First-principles data

formula  space group  system  method  remark  result  experiment
Ba2Fe4S3Se3  Amm2  point defect Br(Se) (4-fold site), 1 in 6  MACE-MPA-0 (machine-learned potential)  -  substitution energy 0.48 eV  -
AlB2-type VB2  P6/mmm  -  PBE  -  atomic volume 7.8 Å3/atom  volume 7.93 Å³/atom (295 K, diffraction)
PbMg3Se2Te2  R3m  point defect Cu(Mg) (site 1 of 3), 1 in 12  PBE  -  unit cell dimension a 4.129 angstrom; unit-cell parameter c 41.62 angstrom; ⟨d_NN⟩ (dopant site, 6-fold coordination) 2.819 angstrom; ΔV_atom/V_atom -1.072 %  -
galena (lead monosulfide)  Fm-3m  (110) surface plane, 6.4 Å film  WC  doubtful: it includes the strain energy of another functional's geometry  surface energy σ 0.75 J/m2  -